DFT results

BaSn3O4 [P-62c] / G0W0@r2SCAN (with r2SCAN's spin-orbit coupling added) / calculated G0W0+SOC direct band gap 3.10 eV / lowest direct bandgap relative to the fundamental bandgap (one-shot GW with spin-orbit interaction) 0.00 eV
LaGaOS2 [Pbcm] / HSE06 / calculated band-gap energy 3.04 eV; vs measured: band gap = 3.0 eV (diffuse reflectance)